DFT results

compound, space group, case, lab value, theory, cell volume per atom [Å³/atom]
spinel sodium molybdate, -, -, "volume = 13.50 Å³/atom (298 K, diffraction)", CHGNet 0.3.0 (machine-learned potential), 14
L10 ZnPt, P4/mmm, -, volume = 14.40 Å³/atom (diffraction), LDA, 14
MoW2, P-3m1, -, -, PBEsol, 16
CuZn2CdO4, Pm, -, -, SevenNet-0 (machine-learned potential), 13
molybdenum rhenium selenide MoReSe4, P-6m2, pressure: 2 GPa, -, PBE+D3(BJ), 19
indium(III) phosphide, -, -, volume = 25.27 Å³/atom (diffraction), GFN1-xTB (tight binding), 27
aluminum indium antimonide Al5InSb6, P31m, +1% biaxial strain parallel to (0001), -, PET-OMat-S (machine-learned potential), 32
hafnium zirconium nitride HfZrN, Cmmm, uniaxial strain ε = +2% along [010], -, vdW-DF-cx, 16
wurtzite-derived magnesium germanium nitride, -, -0.75% biaxial strain parallel to (001), -, PET-OMat-S (machine-learned potential), 12
BaCaTi2O6, Amm2, -, -, PBEsol, 12
SnSiO4, P21/c, +1% uniaxial strain along [100], -, LDA, 10
Hf3SiO8, C2/m, -, -, PET-OMat-S (machine-learned potential), 11